Simulation summary

Ga3As2Sb(1 0 0) slab [Imm2], 8.2 Å thick by HSE06@PBE -> electron affinity 3.68 eV
ZrSiO4 [Imm2], neutral O vacancy (site 2 of 4), 36-atom cell, from the pure elements by RPBE (remark: doubtful: it includes the strain energy of another functional's geometry) -> defect formation energy 4.57 eV
chromium silicon tritelluride [R-3], 2D sheet, 1 layer thick by PBE+D3(BJ) -> mean electron mass 0.59 m_e
chromium iron oxide CrFeO3 [R-3], neutral Fe antisite on the Cr site, 40-atom supercell, elemental reference states by PBE (remark: doubtful: the cell isn't fully relaxed) -> defect formation energy 2.15 eV
CoNiCu intermetallic, film with its surfaces parallel to the (100) planes, film thickness ca. 12 Å, {0001} surface in the underlying hexagonal setting, Rh substitution at the outermost Co positions by PBEsol -> work function 5.50 eV
lanthanum yttrium niobium oxide LaYNb2O8 [C2] by PBEsol -> theoretical widest gap near the Fermi level 3.691 eV, theoretical gap between filled and empty levels 3.691 eV
NbSi2C3 [I-4m2] by PBEsol -> lattice constant a 3.160 Å, lattice constant c 13.92 Å
tantalum tungsten oxide TaWO4 [Cmmm], (0 1 0) facet, 10.6 Å thick by PBEsol -> work function 4.64 eV
monoclinic NaOH [P21/m], (010) surface, 5.1 Å film by PBEsol -> electron affinity 1.71 eV
AlNbO4 [Cmmm] by MACE-MPA-0 (machine-learned potential) -> volume 10.7 Å³/atom
Ge2N2O, film with its surfaces parallel to the (110) planes, ~9 Å thick by PBE -> lattice constant a 4.928 Å, lattice constant b 9.853 Å, mean distance to the nearest neighbour 1.797 Å, height between the outermost atoms 7.168 Å
indium gallium phosphide InGa2P3 [I-4m2], (1 0 0) facet, 3.9 Å thick by LDA (remark: doubtful: it includes the strain energy of another functional's geometry) -> surface energy 0.74 J/m2
CuGaAsCl [Cc] by PBE -> shortest distance between two atoms 2.318 Å
In2NSb(11-20) slab [R3m], 5.8 Å thick by PBE (remark: doubtful) -> work function 4.32 eV
hafnium titanium niobium nitride Hf2TiNbN4 [P2/m], Zr at the Hf position (site 2 of 2), 1 in every 8 substituted by PBE -> lattice constant a 5.412 Å, lattice constant b 3.158 Å, lattice constant c 5.470 Å, mean distance from the doped site to its 6 nearest neighbours 2.240 Å, change in volume per atom 0.232 %
Al3In2P4As [Cm], Cd at the In position, 1 in every 6 substituted by PBEsol -> theoretical widest gap near the Fermi level 1.250 eV, theoretical gap between filled and empty levels 0.000 eV
anatase hafnium dioxide(1 0 0) slab, 4.0 Å thick by PBE0@PBE -> ionization energy 8.71 eV
tetragonal germanium oxide(1 0 0) slab, 8.9 Å thick by PBEsol -> ionization energy 8.40 eV
Pt2PdNiSi4 [Pm], Au substituting for Pt (next to 2 Pd, 2 Pt and 6 Si), 25% Au by RPBE -> density of states within about 0.4 eV of the Fermi level 0.300 states/eV per atom
orthorhombic NaO4Cl by SCAN -> volume 12.7 Å³/atom; vs measured: volume 13.58 Å³/atom (diffraction)
L12 Pd3Ti by PBE -> theoretical band gap 0.00 eV
chalcopyrite SnMgP2(1 1 0) slab, 8.4 Å thick by revTPSS -> theoretical smallest direct gap 1.349 eV
antifluorite Be2B [Fm-3m], (111) surface, 13.2 Å film by r2SCAN+D3(BJ) -> density of states within about 0.2 eV of the Fermi level 0.355 states/eV per atom
GeSi2N4 [I-42d] by HSE06@PBE -> theoretical band gap 4.83 eV
indium gallium aluminum arsenide InGaAlAs3 [P3m1] by MACE-MPA-0 (machine-learned potential) -> energy of formation -0.33 eV/atom
nickel monoaluminide [R-3m] by PET-OMat-S (machine-learned potential) -> energy of formation -0.40 eV/atom; vs measured: NiAl (B2, Pm-3m): formation enthalpy -120 kJ/mol
AlGa4PAs4(1 0 0) slab [Imm2], 6.0 Å thick by PBEsol+D3 -> ionization energy 5.17 eV
FeB-type TiSi [Pnma], (100) surface, 12.9 Å film by r²SCAN -> work function 2.88 eV
Pb6SSe2Te3 [C2/m] by PBEsol -> lattice constant a 7.634 Å, lattice constant b 13.22 Å, lattice constant c 7.627 Å, density 8.310 g/cm³, mean distance to the nearest neighbour 3.050 Å, β of the conventional cell 109.5 °
GST-124 [R3m], neutral missing Te atom (next to 3 Sb), periodic cell with 28 atoms by TPSS -> theoretical gap between filled and empty levels 0.165 eV
ordered Ba0.5Sr0.5O(1 1 0) slab [P4/mmm], 10.9 Å thick by optB88-vdW (remark: doubtful: it includes the strain energy of another functional's geometry) -> surface energy 0.55 J/m2
orthorhombic magnesium silicon nitride(1 0 0) slab, 5.3 Å thick by PW91 (remark: doubtful: it includes the strain energy of another functional's geometry) -> surface energy 1.71 J/m2